First-principles data

| formula | symmetry | case | theory | remark | result | observed |
|---|---|---|---|---|---|---|
| Ga4Bi3Sb | P-43m | - | r²SCAN | - | mean atomic volume 31.2 Å³ per atom | - |
| ordered Ga0.25Al0.75N | R-3m, no. 166 | -3% biaxial strain in (0001), no Poisson relaxation | HSE06+BSE | - | refractive index n at 589 nm with electron-hole interaction 2.307 | - |
| intermetallic Mg2Y3Sc | P4/mmm, no. 123 | - | optB86b-vdW | doubtful: it includes the strain energy of another functional's geometry | heat of formation -0.03 eV per atom | - |
| tin bromide SnBr2 | C2/m, no. 12 | at a pressure of 2 GPa | HSE06 | - | calculated band gap 2.19 eV | SnBr2 (Pnma) at ambient pressure: band gap 3.4 eV (powder, 300 K, diffuse reflectance) |
| SrHfV2O8 | C2/m | +1.5% uniaxial strain along [001], other dimensions held | PBEsol | - | static relative permittivity 14.2 | - |
| potassium indium bromide KIn3Br4 | Cmmm, no. 65 | - | r²SCAN | - | heat of formation -1.12 eV per atom | - |
| intermetallic LaPt | P6_3/mmc, no. 194 | - | HSEsol | - | calculated band gap 0.00 eV | LaPt (Cmcm): band gap 0 eV (a metal, no gap) |
| Mg2SO | Cmmm, no. 65 | - | DSH | - | calculated band gap 4.52 eV | - |
| lanthanum niobium oxide La5Nb2O12 | C2/m, no. 12 | - | MACE-MPA-0 (machine-learned potential) | - | lowest zone-center optical phonon frequency (negative if imaginary) 60.62 1/cm | - |
| Al4BSb5 | R3m, no. 160 | - | LDA | - | heat of formation 0.03 eV per atom | - |
| ZrHgSe2 | R-3m | - | r²SCAN | - | calculated band gap 0.64 eV | - |
| Hf2ZrGa3Al6 | Fmmm | at 6 GPa | PET-OMat-S (machine-learned potential) | - | lowest zone-center optical phonon frequency (negative if imaginary) 75.77 1/cm | - |
| intermetallic TaZnNi | P6_3/mmc, no. 194 | - | PET-OMat-S (machine-learned potential) | - | mean atomic volume 14.2 Å³ per atom | - |
| HgGa4P4Se | R3m, no. 160 | +1.5% (0001) biaxial strain | HSE06 | - | calculated min. direct gap 1.595 eV; energy difference ΔE with respect to the unstrained lattice 5.007 meV per atom; direction-averaged in-plane stress σ_ip (positive for tension) 2.390 GPa | - |
| ordered Ba0.5Ca0.5Se | P4/mmm, no. 123 | - | TPSSh | doubtful: it includes the strain energy of another functional's geometry | ΔE_mix vs. Fm-3m BaSe and Fm-3m CaSe 108.0 meV per atom | - |
| GePTe3 | R-3 | -1.5% biaxial strain in the (0001) plane | LDA | - | lowest zone-center optical phonon frequency (negative if imaginary) 59.39 1/cm | - |
| SnSi4Ge2C | Cm, no. 8 | -4.5% (001) biaxial strain | GFN1-xTB (tight binding) | - | mean atomic volume 19.3 Å³ per atom | - |
| ordered Cd0.25Zn0.75S0.75Te0.25 | P3m1, no. 156 | +0.75% strain applied along the [1-100] axis | Stillinger-Weber (force field) | without LO-TO splitting | ω_max(Γ) 441 1/cm | - |
| ruthenium copper silicide Ru3CuSi2 | P4/mmm, no. 123 | - | r²SCAN | - | out-of-plane (c-axis) ρλ product 16.15 10⁻¹⁶ Ω m² | - |
| RbMgAs3O6 | R3 | - | r²SCAN+D3(BJ)-ATM | - | directionally averaged hole effective mass (harmonic mean) 2.046 m_e | - |
| SrGe2Br6 | C2/m, no. 12 | - | rVV10 | - | directionally averaged hole effective mass (harmonic mean) 1.147 m_e | - |
| rubidium indium bismuth iodide Rb2InBiI6 | R-3, no. 148 | - | MS-B86bl | - | mean atomic volume 51.8 Å³ per atom | - |
| SrB2C2 | I4/mcm, no. 140 | - | r²SCANh | - | calculated band gap 0.97 eV | - |
| Cu2Co | P-3m1 | - | HSE06 | - | magnetic moment per atom 0.68 μ_B/atom | - |
| NbCoGe | P63mc | - | PBEsol | - | C33 250.3 GPa; C44 106.8 GPa; Voigt-Reuss-Hill Poisson ratio ν_VRH 0.279; speed of sound (longitudinal, polycrystalline) 6.064 km/s; isotropic aggregate V_S 3.357 km/s; θ_D from the mean sound velocity 459.8 K | - |
| TiSi2C3 | Pmm2, no. 25 | - | PET-MAD-S 1.6 (machine-learned potential) | - | bulk modulus 199 GPa | - |
| ordered Mg0.25Cd0.75S | P-43m, no. 215 | -1.6% (001) biaxial strain | r²SCAN | - | energy difference ΔE with respect to the unstrained lattice 1.978 meV per atom; direction-averaged in-plane stress σ_ip (positive for tension) -0.817 GPa | - |
| zinc blende BeSe | - | -2.4% (111) biaxial strain | GFN1-xTB (tight binding) | - | energy difference ΔE with respect to the unstrained lattice 14.70 meV per atom; direction-averaged in-plane stress σ_ip (positive for tension) -6.055 GPa | - |
| Cu2CdTiS2Te2 | Fmm2, no. 42 | at a pressure of 2 GPa | HSE06 | - | calculated band gap 0.89 eV | - |
| intermetallic PdCu3 | I4/mmm, no. 139 | - | PBEsol | - | lowest zone-center optical phonon frequency (negative if imaginary) 153.9 1/cm; ab-plane electron-phonon resistivity at 300 K 2.282 μΩ-cm; c-axis resistivity due to electron-phonon scattering at 300 K 1.923 μΩ-cm; electron-phonon coupling constant λ 0.098; mean free path l_e of conduction electrons at 300 K 41.40 nm | - |
| Nb4Ni | Fmmm | - | SevenNet-l3i5 (machine-learned potential) | doubtful: it relaxed to a cell whose proportions differ from the given one's by over 8%; without LO-TO splitting | ω_max(Γ) 182 1/cm | - |
| HfRuTiSi2 | I-4m2 | - | HSE06 | - | calculated band gap 0.00 eV | - |